DFT-HSE06 gives hexagonal CsBF4 (P6_3mc, #186) a net moment of 0.00 μB per atom.

r2SCAN+U gives orthorhombic Mn2OF3 (Cmcm, #63) a computed least direct gap of 0.70 eV.

DFT-r2SCAN gives Hf2CuSb3 (P-4m2) a density of 10.02 g/cm³, an energy above competing phases of 50 meV/atom, a cohesive energy of 4.44 eV/atom and a states at Fermi level of 0.49 per eV per atom.

rev-vdW-DF2 gives GeICl (P4mm) a density of 3.90 g/cm³.

G0W0 from r2SCAN predicts that 2H-MoS2 (P6_3/mmc, #194) has a least direct gap by G0W0 from r2SCAN of 2.09 eV and an excess of the least direct gap over the band gap by G0W0 from r2SCAN of 0.67 eV.

DFT-r2SCAN predicts that hexagonal KZn4SbO7 (P6_3mc, #186) has a volume of 12.5 Å³ per atom. Experiment gives it a volume of 12.50 Å³/atom (293 K, diffraction).

LAK gives hexagonal Ca2MgCu3As3 (P6_3/mmc, #194) a computed band gap in LAK of 0.00 eV.

DFT-r2SCAN predicts that tetragonal CaMn2As2 (I4/mmm, #139) has a volume of 20.4 Å³ per atom.

DFT-HSE06 predicts that triclinic TmWO4Cl (P-1, #2) (remark: 4f levels left out) has a computed least direct gap of 5.10 eV.

DFT-PBE predicts that Li4WO5 (P-1) has a net moment of 0.00 μB per atom.

r2SCAN+rVV10 gives CuFe2O2F4 (P21/c) a lead of parallel spins over the best other order of -127 meV per magnetic atom.

DFT-r2SCAN gives Sc2Ni3As (P63/mmc) a density of 6.76 g/cm³, an energy above competing phases of 84 meV/atom, a cohesive energy of 4.86 eV/atom and a states at Fermi level of 0.63 per eV per atom.

DFT-r2SCAN predicts that orthorhombic Hg2NiWO6 (Imm2, #44) has an energy of formation of -1.21 eV per atom.

DFT-r2SCAN predicts that YHfAs (I4/mmm) has a volume of 21.9 Å³ per atom.

DFT-PBE predicts that monoclinic Cs2CdCl4 (C2/m, #12) has an energy of formation of -1.69 eV per atom. Measurements on Cs2CdCl4 (I4/mmm) find a formation enthalpy of -1326 kJ/mol (powder, 298.1 K, solution calorimetry).

DFT-HSE06 gives NaBiO2 (Cc) a computed band gap of 2.24 eV.

DFT-r2SCAN predicts that orthorhombic Cd2SnBi3 (Imm2, #44) has a density of 7.19 g/cm³, an energy above competing phases of 87 meV/atom, a cohesive energy of 1.95 eV/atom and a states at Fermi level of 0.28 per eV per atom.

r2SCAN+U predicts that orthorhombic TlFeI3 (Pnma, #62) has a largest atomic moment of 3.63 μB, a magnetisation of 0.00 T and a lead of parallel spins over the best other order of -2 meV per magnetic atom.

DFT-r2SCAN gives monoclinic MnVO4 (P2/c, #13) a volume of 9.4 Å³ per atom.

DFT-r2SCAN predicts that cubic LiLuMgAu (F-43m, #216) has a density of 8.61 g/cm³, an energy above competing phases of 31 meV/atom, a cohesive energy of 3.26 eV/atom and a states at Fermi level of 0.82 per eV per atom.

PET-MAD predicts that orthorhombic KMnO4 (Pnma, #62) (temperature: 800) has a mean linear thermal expansion from 300 K to 800 K in dynamics under a universal potential of 78.8 10⁻⁶/K and a largest less least expansion among the cell's axes, from 300 K to 800 K, in dynamics under a universal potential of 118.1 10⁻⁶/K.

DFT-r2SCAN gives hexagonal BaPdPo (P6_3/mmc, #194) a density of 8.00 g/cm³, an energy above competing phases of 94 meV/atom, a cohesive energy of 3.93 eV/atom and a states at Fermi level of 0.01 per eV per atom.

r2SCAN+U predicts that tetragonal Rb7Fe2F11 (I4/mmm, #139) has a volume of 19.1 Å³ per atom.

r2SCAN+rVV10 gives monoclinic Cs4Cr6S7 (Pm, #6) a net moment of 0.00 μB per atom.

r2SCAN+rVV10 predicts that Th2Te2BrCl3 (Cm) has a volume of 31.0 Å³ per atom.

r2SCAN+rVV10 gives tetragonal NaLuSi2O4(OH)4 (I-4, #82) a net moment of 0.00 μB per atom.

r2SCANh predicts that monoclinic CuNiO(SO4) (C2/c, #15) has a computed least direct gap of 2.76 eV and a density of 4.52 g/cm³.

r2SCAN+U predicts that triclinic Li5Fe3F12 (P1, #1) has an energy of formation of -2.85 eV per atom.

r2SCAN+U gives trigonal LiAgCr2O4 (P-3m1, #164) a largest atomic moment of 2.41 μB, a magnetisation of 0.00 T and a lead of parallel spins over the best other order of -21 meV per magnetic atom.

r2SCAN+U gives monoclinic Mn4VO5 (C2/m, #12) an energy of formation of -2.00 eV per atom.

DFT-PBEsol gives orthorhombic CsSbTeO6 (Imma, #74) a density of 5.89 g/cm³.

DFT-PBE gives NaAl2I7 (Fdd2) a density of 2.17 g/cm³, an energy above competing phases of -8 meV/atom and a cohesive energy of 2.54 eV/atom.